Calculated properties

Q: What does DFT-PBEsol give for tetragonal NpNi$_2$Ge$_2$ (space group I4/mmm) (remark: not the ground state)?
A: The D$_{calc}$ is 10.67 g cm⁻³, the average distance from each atom to its closest neighbor is 2.480 Å, the cell parameter a is 3.987 Å, the lattice parameter c is 9.788 Å and the ⟨d⟩ from the Ni site to its 4 NNs is 2.331 Å.
In the lab, it shows c = 9.556 Å (ThCr2Si2 type).

Q: What does DFT-r2SCAN give for BeAg₂PbS₄ (space group I-42m)?
A: The D$_{calc}$ is 5.325 g cm⁻³, the average distance from each atom to its closest neighbor is 2.283 Å, the cell parameter a is 5.385 Å, the lattice parameter c is 12.05 Å and the ⟨d⟩ from the Pb site to its 4 NNs is 2.568 Å.

Task: estimate the DFT-r2SCAN result for monoclinic La$_3$Au$_2$Sn$_4$ (space group C2/m).
Answer: D$_{calc}$ 8.412 g cm⁻³, average distance from each atom to its closest neighbor 2.863 Å, cell parameter a 12.11 Å, lattice constant b 4.702 Å, lattice parameter c 9.148 Å and angle β between the conventional lattice vectors a and c 102.9 °

Q: What does DFT-PBEsol give for Zr2CuAl (space group P4/mmm)?
A: The D$_{calc}$ is 6.437 g cm⁻³, the average distance from each atom to its closest neighbor is 2.846 Å, the cell parameter a is 3.016 Å, the lattice parameter c is 7.744 Å and the ⟨d⟩ from the Cu site to its 12 NNs is 2.879 Å.

Q: What does rev-vdW-DF2 give for Bi4Te3S3 (space group Cm)?
A: The D$_{calc}$ is 7.078 g cm⁻³, the average distance from each atom to its closest neighbor is 2.806 Å, the cell parameter a is 14.41 Å, the lattice constant b is 4.192 Å, the lattice parameter c is 10.28 Å and the angle β between the conventional lattice vectors a and c is 96.68 °.

Q: What does DFT-PBEsol give for monoclinic Sn$_2$Cd$_2$SeTe$_3$ (space group C2/m)?
A: The D$_{calc}$ is 6.911 g cm⁻³, the average distance from each atom to its closest neighbor is 2.963 Å, the cell parameter a is 14.11 Å, the lattice constant b is 4.297 Å, the lattice parameter c is 7.411 Å and the angle β between the conventional lattice vectors a and c is 98.87 °.

Q: What does DFT-PBEsol give for monoclinic Co$_2$Ag$_2$Ir$_3$ (space group Cm)?
A: The D$_{calc}$ is 15.67 g cm⁻³, the average distance from each atom to its closest neighbor is 2.546 Å, the cell parameter a is 9.184 Å, the lattice constant b is 2.693 Å, the lattice parameter c is 7.806 Å and the angle β between the conventional lattice vectors a and c is 92.48 °.

Task: estimate the DFT-HSE06 result for tetragonal Na$_2$ZnSiTe$_4$ (space group I-4).
Answer: D$_{calc}$ 4.055 g cm⁻³, average distance from each atom to its closest neighbor 2.686 Å, cell parameter a 7.110 Å, lattice parameter c 10.53 Å and ⟨d⟩ from the Si site to its 4 NNs 2.512 Å

Q: What does DFT-r2SCAN give for Nb3InC (space group Cmcm)?
A: The D$_{calc}$ is 8.235 g cm⁻³, the average distance from each atom to its closest neighbor is 2.315 Å, the cell parameter a is 3.207 Å, the lattice constant b is 11.51 Å, the lattice parameter c is 8.863 Å and the ⟨d⟩ from the In site to its 8 NNs is 2.925 Å.

Task: estimate the DFT-PBEsol result for tetragonal CuCoSn$_4$ (space group I422).
Answer: D$_{calc}$ 8.802 g cm⁻³, average distance from each atom to its closest neighbor 2.751 Å, cell parameter a 6.418 Å, lattice parameter c 5.471 Å and ⟨d⟩ from the Cu site to its 10 NNs 2.755 Å

Task: estimate the DFT-r2SCAN result for RuScSr₂O₆ (space group P4/mmm, #123) (P4/mmm ordered phase, 33% dissimilar pairs).
Answer: D$_{calc}$ 5.416 g cm⁻³ and average distance from each atom to its closest neighbor 2.115 Å

Q: What does DFT-r2SCAN give for tetragonal ZrGa$_3$ (space group I4/mmm)?
A: The D$_{calc}$ is 7.259 g cm⁻³, the average distance from each atom to its closest neighbor is 2.745 Å, the cell parameter a is 3.882 Å, the lattice parameter c is 9.119 Å and the ⟨d⟩ from the Ga site to its 12 NNs is 2.911 Å.
Measurements on ZrGa3 (I4/mmm) find a = 3.971, c = 8.729 Å (diffraction).

Task: estimate the DFT-r2SCAN result for rhombohedral Fe$_3$Cu$_4$ (space group R3).
Answer: D$_{calc}$ 8.472 g cm⁻³, average distance from each atom to its closest neighbor 2.511 Å, cell parameter a 6.713 Å, lattice parameter c 6.354 Å and ⟨d⟩ from the Cu site to its 12 NNs 2.556 Å

Q: What does DFT-r2SCAN give for orthorhombic Na$_2$O (space group Pnma)?
A: The D$_{calc}$ is 2.676 g cm⁻³, the average distance from each atom to its closest neighbor is 2.333 Å, the cell parameter a is 6.014 Å, the lattice constant b is 3.656 Å, the lattice parameter c is 6.996 Å and the mean first-shell distance ⟨R⟩ for the Na site is 2.374 Å.
When Na2O (Fm-3m) is measured, the density is 2.395 g/cm³.

Task: estimate the DFT-r2SCAN result for orthorhombic Hf$_2$SnGeO$_8$ (space group Pmmm).
Answer: D$_{calc}$ 8.074 g cm⁻³, average distance from each atom to its closest neighbor 1.971 Å, cell parameter a 6.267 Å, lattice constant b 6.654 Å and lattice parameter c 6.670 Å

Q: What does DFT-PBEsol give for orthorhombic HfWZr$_2$Si$_4$ (space group Pmm2)?
A: The D$_{calc}$ is 8.121 g cm⁻³, the average distance from each atom to its closest neighbor is 2.627 Å, the cell parameter a is 3.678 Å, the lattice constant b is 7.521 Å, the lattice parameter c is 4.856 Å and the ⟨d⟩ from the Zr site to its 12 NNs is 2.934 Å.

Task: estimate the DFT-r2SCAN result for tetragonal CaRuFeP$_2$ (space group I-4m2).
Answer: D$_{calc}$ 5.603 g cm⁻³, average distance from each atom to its closest neighbor 2.427 Å, cell parameter a 3.929 Å, lattice parameter c 9.940 Å and ⟨d⟩ from the Ca site to its 16 NNs 3.133 Å

Task: estimate the DFT-r2SCAN result for monoclinic Zr$_3$Nb$_5$Si$_8$ (space group Pm).
Answer: D$_{calc}$ 6.192 g cm⁻³, average distance from each atom to its closest neighbor 2.534 Å, cell parameter a 6.695 Å, lattice constant b 3.752 Å, lattice parameter c 10.28 Å and angle β between the conventional lattice vectors a and c 90.38 °

Task: estimate the HSE06+D3 result for orthorhombic AuC$_6$F$_5$ (space group Cmcm).
Answer: D$_{calc}$ 3.722 g cm⁻³, average distance from each atom to its closest neighbor 1.408 Å, cell parameter a 10.45 Å, lattice constant b 11.28 Å, lattice parameter c 5.512 Å and ⟨d⟩ from the Au site to its 2 NNs 2.148 Å

Task: estimate the DFT-HSE06 result for PbNb6O16 (space group Amm2).
Answer: D$_{calc}$ 5.725 g cm⁻³, average distance from each atom to its closest neighbor 1.947 Å, cell parameter a 3.837 Å, lattice constant b 10.38 Å, lattice parameter c 14.87 Å and ⟨d⟩ from the Pb site to its 9 NNs 2.679 Å

Q: What does DFT-r2SCAN give for rhombohedral Al$_5$CuSe$_6$S$_2$ (space group R3m)?
A: The D$_{calc}$ is 4.365 g cm⁻³, the average distance from each atom to its closest neighbor is 2.377 Å, the cell parameter a is 7.348 Å, the lattice parameter c is 17.97 Å and the mean first-shell distance ⟨R⟩ for the Al site is 2.509 Å.

Task: estimate the DFT-r2SCAN result for rhombohedral Ga$_6$C$_3$N$_2$ (space group R-3m).
Answer: D$_{calc}$ 6.017 g cm⁻³, average distance from each atom to its closest neighbor 1.947 Å, cell parameter a 3.308 Å, lattice parameter c 42.13 Å and mean first-shell distance ⟨R⟩ for the Ga site 1.977 Å

Q: What does DFT-r2SCAN give for orthorhombic Pb$_4$BiSbBr$_2$ (space group Imma)?
A: The D$_{calc}$ is 8.010 g cm⁻³, the average distance from each atom to its closest neighbor is 3.195 Å, the cell parameter a is 9.194 Å, the lattice constant b is 13.05 Å and the lattice parameter c is 9.117 Å.

Task: estimate the DFT-r2SCAN result for triclinic TiNbPt$_{14}$ (space group P-1).
Answer: D$_{calc}$ 19.44 g cm⁻³, average distance from each atom to its closest neighbor 2.741 Å, cell parameter a 4.841 Å, lattice constant b 7.353 Å, lattice parameter c 7.392 Å and ⟨d⟩ from the Ti site to its 12 NNs 2.763 Å

Task: estimate the DFT-PBEsol result for monoclinic NaGaBi (space group C2/m).
Answer: D$_{calc}$ 5.873 g cm⁻³, average distance from each atom to its closest neighbor 2.824 Å, lattice constant b 4.498 Å, angle β between the conventional lattice vectors a and c 98.34 ° and ⟨d⟩ from the Bi site to its 7 NNs 3.039 Å

Task: estimate the DFT-r2SCAN result for hexagonal Ba$_6$AlSbAs (space group P-6).
Answer: D$_{calc}$ 4.704 g cm⁻³, average distance from each atom to its closest neighbor 3.478 Å, cell parameter a 8.942 Å, lattice parameter c 5.340 Å and ⟨d⟩ from the As site to its 9 NNs 3.590 Å

Task: estimate the DFT-PBEsol result for orthorhombic EuSe$_2$ (space group Immm).
Answer: D$_{calc}$ 6.676 g cm⁻³, average distance from each atom to its closest neighbor 2.712 Å, cell parameter a 4.137 Å, lattice constant b 5.711 Å, lattice parameter c 13.05 Å and shortest Eu nearest-neighbor distance 2.879 Å

Task: estimate the DFT-r2SCAN result for hexagonal In$_3$Sb$_2$Te (space group P6$_3$/mmc).
Answer: D$_{calc}$ 6.843 g cm⁻³, average distance from each atom to its closest neighbor 3.047 Å, cell parameter a 4.301 Å, lattice parameter c 21.68 Å and ⟨d⟩ from the In site to its 6 NNs 3.072 Å

Task: estimate the r2SCAN+D3(BJ) result for triclinic C$_5$H$_6$N$_2$Se$_4$ (space group P-1) (at 6 GPa).
Answer: D$_{calc}$ 3.769 g cm⁻³, average distance from each atom to its closest neighbor 1.299 Å and mean first-shell distance ⟨R⟩ for the Se site 1.782 Å

Task: estimate the DFT-PBEsol result for orthorhombic Mn$_2$C (space group Pnnm).
Answer: D$_{calc}$ 7.235 g cm⁻³, average distance from each atom to its closest neighbor 1.913 Å, cell parameter a 4.343 Å, lattice constant b 4.611 Å, lattice parameter c 2.793 Å and ⟨d⟩ from the Mn site to its 3 NNs 1.918 Å

Q: What does r2SCAN+D3(BJ) give for monoclinic C$_{10}$H$_4$P$_2$S$_2$ (space group P2$_1$/c)?
A: The D$_{calc}$ is 1.978 g cm⁻³, the average distance from each atom to its closest neighbor is 1.343 Å, the cell parameter a is 3.022 Å, the lattice constant b is 9.353 Å, the lattice parameter c is 14.91 Å and the angle β between the conventional lattice vectors a and c is 94.69 °.

Task: estimate the r2SCAN+D3(BJ) result for orthorhombic Ti$_2$S$_2$TeSe (space group Pmc2$_1$).
Answer: D$_{calc}$ 4.566 g cm⁻³, average distance from each atom to its closest neighbor 2.493 Å, cell parameter a 3.465 Å, lattice constant b 6.105 Å, lattice parameter c 12.60 Å and ⟨d⟩ from the Ti site to its 6 NNs 2.538 Å